Computed values

formula, space group, case, functional, remark, result, expt.
tetragonal Cr2CoGe, "P4/mmm, no. 123", -, RPA@PBEsol, doubtful: it includes the strain energy of another functional's geometry, E_form 0.03 eV/atom, -
monoclinic CoNi4Cu3, "P2/m, no. 10", "biaxially strained by +2% in the (001) plane, cell otherwise fixed", DFT-HSE06, -, net spin moment 0.71 Bohr magnetons per atom, -
monoclinic Ga3In3P2Sb4, "Cm, no. 8", (001)-plane biaxial strain: -3%, DFT-PBEsol, -, lattice parameter a 7.194 Å; unit cell dimension b 12.56 Å; c 7.585 Å; ρ_calc 5.623 g cm⁻³; avg. NN distance rNN 2.500 Å; shortest P–X distance (X in the first shell) 2.384 Å, -
tetragonal MgSc2Fe, "P4/mmm, no. 123", (001)-plane biaxial strain: -2%, DFT (LDA), -, cell volume per atom 18.1 Å^3/atom, -
rhombohedral HgGeO3, "R-3c, no. 167", -, DFT-PBEsol, -, E_form -1.09 eV/atom, -
rhombohedral Ag2HfSO6, "R3, no. 146", -, DFT (LDA), doubtful: it includes the strain energy of another functional's geometry, E_form -1.53 eV/atom, -
tetragonal Mn3CoFe6Ni6, "I4mm, no. 107", "+3% strain along [001], no Poisson relaxation", DFT-PBEsol, -, net spin moment 1.73 Bohr magnetons per atom, -
trigonal Mo2V2STe7, "P3m1, no. 156", +0.5% [0001] uniaxial strain, rev-vdW-DF2, -, cell volume per atom 24.3 Å^3/atom, -
tetragonal CrRhPtPd, "P4mm, no. 99", (100)-plane biaxial strain: -3%, DFT-PBEsol, -, net spin moment 0.00 Bohr magnetons per atom, -
tetragonal Ru2NiAl2, "I4mm, no. 107", -, PET-OMat-S (machine-learned potential), without LO-TO splitting, maximum zone-center phonon frequency (no LO-TO splitting) 322 cm⁻¹, -
trigonal PdIr2Si2, "P-3m1, no. 164", -, DFT-PBEsol, -, E_form -0.58 eV/atom, -
trigonal Ge3Si2C, "P3m1, no. 156", "+3% strain along [0001], no Poisson relaxation", DFT-r2SCAN, -, avg. NN distance rNN 2.209 Å; shortest Ge–X distance (X in the first shell) 2.053 Å; longest center-to-vertex distance in the Ge coordination polyhedron 2.537 Å, -
trigonal BaCaAu2As2, "P-3m1, no. 164", -, PET-OMat-S (machine-learned potential), -, cell volume per atom 25.5 Å^3/atom, -
triclinic C20H16, "P-1, no. 2", external pressure of 4.5 GPa, r2SCAN+D3(BJ), -, computed band-gap energy 2.80 eV, -
hexagonal AlB3N2As2, "P-6m2, no. 187", -, vdW-DF3-opt1, -, cell volume per atom 14.8 Å^3/atom, -
cubic BaCaTaNbO6, "F-43m, no. 216", +2% [001] uniaxial strain, MACE-MPA-0 (machine-learned potential), -, cell volume per atom 13.8 Å^3/atom, -
orthorhombic FeGaIn, "Pmmm, no. 47", antiferromagnetic order between adjacent (001) planes, DFT-PBEsol, -, cell volume per atom 16.9 Å^3/atom, -
B4AlP3As2, Imm2, -, GFN1-xTB (tight binding), -, θD from the mean sound velocity 677.6 K, -
tetragonal Sr2Rh4NiP3, "P-4m2, no. 115", -, vdW-DF2, -, net spin moment 0.02 Bohr magnetons per atom, -
rhombohedral LiCa2AgCl6, "R3, no. 146", external pressure of 0.5 GPa, HSEsol, -, strong-absorption onset (α = 10 μm⁻¹) 6.442 eV; optical reflectance for 589 nm light 7.447 %; refractive index at 589 nm 1.751; k (589 nm) 0.000; refractive index at 193 nm 2.310; k (193 nm) 0.127, -
monoclinic AuSb3O6, "P2/m, no. 10", -, DFT-r2SCAN, -, lowest optical phonon frequency at Γ (imaginary shown as negative) -143.3 cm⁻¹, -
cubic TiRu7, "Fm-3m, no. 225", -, WC, -, N(E) within ~0.2 eV of EF 1.096 states/eV per atom, -
cubic Dy6Al2O, "Fm-3m, no. 225", -, MACE-MPA-0 (machine-learned potential), -, lowest optical phonon frequency at Γ (imaginary shown as negative) 27.99 cm⁻¹, -
tetragonal BeAg2SnSe4, "I-42m, no. 121", (001)-plane biaxial strain: -1%, DFT (LDA), -, N(E) within ~0.2 eV of EF 0.120 states/eV per atom, -
CF4, C2/c, -, PET-OMAD-S+D3(BJ) (machine-learned potential), -, cell volume per atom 14.8 Å^3/atom, volume 13.28 Å³/atom (diffraction)
orthorhombic triuranium octoxide, "Cmmm, no. 65", (010)-plane biaxial strain: +1.5%, PBEsol+U, -, net spin moment 0.18 Bohr magnetons per atom, -
rhombohedral CdHg3Zn3S7, "R3m, no. 160", -, DFT-r2SCAN, -, ρ_calc 5.834 g cm⁻³; avg. NN distance rNN 2.418 Å; lattice parameter a 4.000 Å; c 69.92 Å; ⟨d⟩ from the S site to its 4 NNs 2.470 Å, -
cubic palladium diphosphide, "Pa-3, no. 205", -, PET-MAD-S 1.6 (machine-learned potential), -, cell volume per atom 15.8 Å^3/atom, -
Cd4BeS5, I-4m2, -, DFT-PBEsol, -, bulk elastic modulus 67 GPa, -
trigonal Ba3SrGe2O6, "P-3m1, no. 164", "biaxially strained by +2% in the (10-10) plane, cell otherwise fixed", DFT-HSE06, -, computed band-gap energy 3.05 eV, -
Sr2CaCoS6, P21/c, -, DFT-PBEsol, without LO-TO splitting, maximum zone-center phonon frequency (no LO-TO splitting) 390 cm⁻¹, -
tetragonal LuMn2Sn2, "I4/mmm, no. 139", -, SCAN+rVV10, not the ground state, net spin moment 0.00 Bohr magnetons per atom, -